Simulation summary

Calculations on AgIn5Se4S4 [P-42m] with r2SCAN+rVV10 yield a cell volume per atom of 27 Å³ per atom.

Measurements on LaOF (R-3m) find a volume of 15.96 Å³/atom (diffraction). Calculations on rhombohedral LaOF [R$\bar{3}$m] with r2SCAN meta-GGA yield a cell volume per atom of 16 Å³ per atom.

With HSE06 hybrid DFT, we obtain for rhombohedral Sn$_2$Te$_3$ [R$\bar{3}$m] a cell volume per atom of 32 Å³ per atom.

Calculations on VO(SeO3) [P21/c] with r2SCAN+U yield a cell volume per atom of 13 Å³ per atom.

With r2SCAN meta-GGA, we obtain for hexagonal Mn$_6$Si$_2$B [P$\bar{6}$2m] a cell volume per atom of 12 Å³ per atom.

Calculations on orthorhombic MgHg$_2$Se$_2$S [Cmc2$_1$] with HSE06 hybrid DFT yield a cell volume per atom of 27 Å³ per atom.

Calculations on cubic LaIn$_3$ [Pm$\bar{3}$m] (spin-paired calculation) with r2SCAN meta-GGA yield a cell volume per atom of 27 Å³ per atom.

Calculations on monoclinic Sc$_5$GeSe$_5$ [C2/m] with r2SCAN+rVV10 yield a cell volume per atom of 22 Å³ per atom.